According to r²SCAN+rVV10, LiC5O4N2H3·H2O [P1] has a theoretical density of 1.82 g/cm3, a formation energy with respect to competing phases of 84 meV/atom and a crystal binding energy relative to isolated atoms of 5.06 eV/atom.
According to DFT (r2SCAN), K3Be2ZnSb3 [P-6m2, No. 187] has a theoretical density of 3.58 g/cm3, a formation energy with respect to competing phases of 43 meV/atom and a crystal binding energy relative to isolated atoms of 2.53 eV/atom.
According to rev-vdW-DF2, CdAl2Te4 [P-3m1] has a theoretical density of 5.02 g/cm3 and a formation energy with respect to competing phases of 95 meV/atom. Experimentally, CdAl2Te4 (defect chalcopyrite (uncertain), I-4) has a density of 5.1 g/cm³.
At the DFT (r2SCAN) level, Pd4PbAs3 [Imm2, No. 44] shows a theoretical density of 9.68 g/cm3, a formation energy with respect to competing phases of 18 meV/atom, a crystal binding energy relative to isolated atoms of 3.82 eV/atom and a DOS at the Fermi level of 0.39 per eV per atom.
According to DFT (r2SCAN), 2H-aluminum nitride has a theoretical density of 3.28 g/cm3, a formation energy with respect to competing phases of -1634 meV/atom and a crystal binding energy relative to isolated atoms of 5.83 eV/atom. Experimentally, it has a density of 3.255 g/cm³ and a cohesive energy of 5.85 eV per atom (with the zero-point energy taken out).
According to DFT (r2SCAN), HfNiBi [P63mc, No. 186] has a theoretical density of 12.68 g/cm3, a crystal binding energy relative to isolated atoms of 4.61 eV/atom and a DOS at the Fermi level of 0.30 per eV per atom.
At the DFT (r2SCAN) level, NaCo2P2 [I4/mmm, No. 139] shows a theoretical density of 4.39 g/cm3, a formation energy with respect to competing phases of -6 meV/atom, a crystal binding energy relative to isolated atoms of 3.98 eV/atom and a DOS at the Fermi level of 0.34 per eV per atom.
According to r²SCAN+rVV10, Cs2Cu2TiSe4 [P42/mcm, No. 132] has a theoretical density of 5.20 g/cm3, a formation energy with respect to competing phases of -61 meV/atom and a crystal binding energy relative to isolated atoms of 3.99 eV/atom.
At the DFT (r2SCAN) level, GaGe2Sb [R3m, No. 160] shows a theoretical density of 5.39 g/cm3, a formation energy with respect to competing phases of 56 meV/atom, a crystal binding energy relative to isolated atoms of 3.33 eV/atom and a DOS at the Fermi level of 0.02 per eV per atom.
At the r²SCAN+rVV10 level, CsNaPdSb2 [Cmcm, No. 63] shows a theoretical density of 5.36 g/cm3, a formation energy with respect to competing phases of 6 meV/atom and a crystal binding energy relative to isolated atoms of 2.95 eV/atom.
At the DFT (r2SCAN) level, NiIn2 [I4/mcm, No. 140] shows a theoretical density of 8.62 g/cm3, a formation energy with respect to competing phases of 55 meV/atom, a crystal binding energy relative to isolated atoms of 3.29 eV/atom and a DOS at the Fermi level of 0.45 per eV per atom.
At the DFT (r2SCAN) level, YbRu2SiP [I4mm, No. 107] shows a theoretical density of 9.04 g/cm3, a formation energy with respect to competing phases of -48 meV/atom, a crystal binding energy relative to isolated atoms of 5.56 eV/atom and a DOS at the Fermi level of 0.77 per eV per atom.
According to DFT (r2SCAN), Li3ZrN2 [R-3m] has a theoretical density of 3.47 g/cm3, a formation energy with respect to competing phases of 65 meV/atom, a crystal binding energy relative to isolated atoms of 4.36 eV/atom and a DOS at the Fermi level of 0.09 per eV per atom.
At the DFT (r2SCAN) level, Ag8O3 [P-3m1] shows a theoretical density of 9.16 g/cm3, a formation energy with respect to competing phases of 53 meV/atom and a DOS at the Fermi level of 0.31 per eV per atom.
At the r²SCAN+rVV10 level, SbBr3 [R-3] shows a theoretical density of 4.24 g/cm3, a formation energy with respect to competing phases of 12 meV/atom and a crystal binding energy relative to isolated atoms of 2.44 eV/atom. Measurements on SbBr3 (phase not stated) find a density of 4.35 g/cm³ (298 K) and a cohesive energy of 2.25 eV per atom (heats of formation).
At the DFT (r2SCAN) level, CsTaTe3 [P63/mmc] shows a theoretical density of 6.19 g/cm3, a crystal binding energy relative to isolated atoms of 3.84 eV/atom and a DOS at the Fermi level of 0.35 per eV per atom.
According to DFT (r2SCAN), LiCaAl2 [R-3m, No. 166] has a theoretical density of 2.03 g/cm3, a formation energy with respect to competing phases of 26 meV/atom, a crystal binding energy relative to isolated atoms of 2.96 eV/atom and a DOS at the Fermi level of 0.43 per eV per atom.
According to r²SCAN+rVV10, LaTh3C8 [C2, No. 5] has a theoretical density of 8.12 g/cm3, a formation energy with respect to competing phases of 5 meV/atom, a crystal binding energy relative to isolated atoms of 7.46 eV/atom and a DOS at the Fermi level of 0.31 per eV per atom.
At the DFT (r2SCAN) level, TiNb2ON4 [Cmcm, No. 63] shows a theoretical density of 5.08 g/cm3 and a crystal binding energy relative to isolated atoms of 6.50 eV/atom.
According to DFT (r2SCAN), Sc2PtCd [Fm-3m, No. 225] has a theoretical density of 8.53 g/cm3, a formation energy with respect to competing phases of 61 meV/atom, a crystal binding energy relative to isolated atoms of 4.49 eV/atom and a DOS at the Fermi level of 0.55 per eV per atom.
At the DFT (r2SCAN) level, LiTi2MoIn2 [P4/mmm, No. 123] shows a theoretical density of 6.68 g/cm3, a formation energy with respect to competing phases of 35 meV/atom, a crystal binding energy relative to isolated atoms of 3.85 eV/atom and a DOS at the Fermi level of 0.58 per eV per atom.
At the DFT (r2SCAN) level, D022 HfGa3 shows a theoretical density of 9.59 g/cm3, a formation energy with respect to competing phases of -37 meV/atom, a crystal binding energy relative to isolated atoms of 4.13 eV/atom and a DOS at the Fermi level of 0.24 per eV per atom.
At the r²SCAN+rVV10 level, Th2O2Te [I4/mmm, No. 139] shows a theoretical density of 10.08 g/cm3, a formation energy with respect to competing phases of 126 meV/atom, a crystal binding energy relative to isolated atoms of 7.12 eV/atom and a DOS at the Fermi level of 0.59 per eV per atom.
At the r²SCAN+rVV10 level, SrSb2SeF [C2/m] shows a theoretical density of 5.64 g/cm3 and a DOS at the Fermi level of 0.019 per eV per atom.
According to rev-vdW-DF2, hexagonal Y2O2S [P-3m1] has a theoretical density of 4.92 g/cm3 and a formation energy with respect to competing phases of -100 meV/atom. Experimentally, it has a density of 4.86 g/cm³ (trigonal, 293 K).
According to DFT (r2SCAN), LiHfRh2 [Fm-3m] has a theoretical density of 10.96 g/cm3, a formation energy with respect to competing phases of -51 meV/atom, a crystal binding energy relative to isolated atoms of 5.44 eV/atom and a DOS at the Fermi level of 0.42 per eV per atom.
At the DFT (r2SCAN) level, FeSbTe [P21/c, No. 14] shows a theoretical density of 8.24 g/cm3, a formation energy with respect to competing phases of 111 meV/atom and a crystal binding energy relative to isolated atoms of 3.14 eV/atom. In the lab, it shows a density of 7.97 g/cm³ (arsenopyrite type, 298 K, X-ray density).
According to r²SCAN+rVV10, Cs2GeBr2F4 [I4/mmm, No. 139] has a theoretical density of 4.52 g/cm3, a formation energy with respect to competing phases of 37 meV/atom and a crystal binding energy relative to isolated atoms of 3.79 eV/atom.
At the DFT (r2SCAN) level, GeO2 [I41/amd] shows a theoretical density of 5.60 g/cm3, a formation energy with respect to competing phases of 83 meV/atom and a crystal binding energy relative to isolated atoms of 4.92 eV/atom. When GeO2 (phase not stated) is measured, the density is 4.228 g/cm³ (298 K). When GeO2 (rutile, P42/mnm) is measured, the cohesive energy is 340.9 kcal/mol.
At the DFT-PBE level, SrPd2Bi2 [P4/nmm] shows a theoretical density of 9.07 g/cm3, a formation energy with respect to competing phases of 5 meV/atom, a crystal binding energy relative to isolated atoms of 3.41 eV/atom and a DOS at the Fermi level of 0.50 per eV per atom.
According to DFT (LDA), rhombohedral barium titanate has a theoretical density of 6.31 g/cm3. Experiment gives BaTiO3 (P4mm) a density of 6.017 g/cm³ (theoretical (fully dense) density).
At the DFT (r2SCAN) level, RbThTeF3 [P3m1, No. 156] shows a theoretical density of 6.39 g/cm3, a formation energy with respect to competing phases of 42 meV/atom and a crystal binding energy relative to isolated atoms of 5.23 eV/atom.